First-principles data

CrNi2Ag intermetallic (P4/mmm, #123), at 10 GPa; PBEsol (remark: without LO-TO splitting); top optical phonon: 330 cm⁻¹
Y2Cu3Zn intermetallic (Cm, #8); PBEsol (remark: without LO-TO splitting); top optical phonon: 211 cm⁻¹
Sn7Ge3PbSi (P3m1, #156), at 1.5 GPa; PBEsol (remark: without LO-TO splitting); top optical phonon: 315 cm⁻¹
PbCl4 (C2/c); r2SCAN+D3(BJ) (remark: without LO-TO splitting); top optical phonon: 338 cm⁻¹
Ir2FeNi intermetallic (I-4m2, #119); PBEsol (remark: without LO-TO splitting); top optical phonon: 239 cm⁻¹
Ag2Zn3 intermetallic (R-3m, #166); PET-MAD-S 1.6 (machine-learned potential) (remark: without LO-TO splitting); top optical phonon: 163 cm⁻¹
L12 MnPt3 (Pm-3m, #221), +1% biaxial strain in the (111) plane; r²SCAN (remark: without LO-TO splitting); top optical phonon: 207 cm⁻¹
Al4NPAs2 (P-42m, #111), +2% biaxial strain in the (001) plane, other dimensions held; GFN1-xTB (tight binding) (remark: without LO-TO splitting); top optical phonon: 372 cm⁻¹
platinum lead bismuth oxide PtPbBiO6 (P312, #149), -1.2% biaxial strain in the (0001) plane; HSE06 (remark: without LO-TO splitting); top optical phonon: 594 cm⁻¹
sodium barium strontium antimonide Na2BaSrSb2 (P-4m2, #115); N12 (remark: without LO-TO splitting); top optical phonon: 158 cm⁻¹
Si3CSn2 (Imm2); HSE03 (remark: without LO-TO splitting); top optical phonon: 537 cm⁻¹
B2 CoGa (Pm-3m), +2% uniaxial strain along [001], other dimensions held; LDA (remark: without LO-TO splitting); top optical phonon: 241 cm⁻¹
Sc3NiCu2 intermetallic (Cmmm, #65), -3% biaxial strain in the (001) plane; r²SCAN (remark: without LO-TO splitting); top optical phonon: 257 cm⁻¹
Ga6AlP3Sb4 (R3m, #160); r²SCAN (remark: without LO-TO splitting); top optical phonon: 359 cm⁻¹
MoNi intermetallic (Pmma, #51), +4.5% shear strain between [001] and [100]; PBEsol (remark: without LO-TO splitting); top optical phonon: 270 cm⁻¹
L12 Pt3In, +0.75% uniaxial strain along [111]; PBEsol (remark: without LO-TO splitting); top optical phonon: 186 cm⁻¹
Sc4Mo2AsTe (Cmmm); PET-OMat-S (machine-learned potential) (remark: doubtful: it relaxed to a cell whose proportions differ from the given one's by over 8%; without LO-TO splitting); top optical phonon: 276 cm⁻¹
1T-TaS2 (P-3m1, #164); HSE06+D3(BJ) (remark: without LO-TO splitting); top optical phonon: 400 cm⁻¹ [experimental value: TaS2 (2H, P63/mmc): highest zone-centre phonon = 400 cm⁻¹ (Raman spectroscopy)]
Sn2Ge4SeTe5 (P3m1, #156); PBEsol (remark: without LO-TO splitting); top optical phonon: 169 cm⁻¹
Ti2TaMo3 (P2/m); SevenNet-0 (machine-learned potential) (remark: without LO-TO splitting); top optical phonon: 218 cm⁻¹
Hg3As2I2 (C2/m, #12), at 1 GPa; rVV10 (remark: without LO-TO splitting); top optical phonon: 212 cm⁻¹
CsZn2BO3Cl2 (R32, #155), -1% biaxial strain in the (0001) plane; PBEsol (remark: without LO-TO splitting); top optical phonon: 1261 cm⁻¹
scheelite-type CaWO4, +2% uniaxial strain along [001]; r²SCAN (remark: without LO-TO splitting); top optical phonon: 925 cm⁻¹ [experimental value: unstrained CaWO4 (I41/a): highest zone-centre phonon = 911 cm⁻¹ (room-temperature Raman scattering)]
Mo2RuNi (P4/mmm); PBEsol (remark: without LO-TO splitting); top optical phonon: 240 cm⁻¹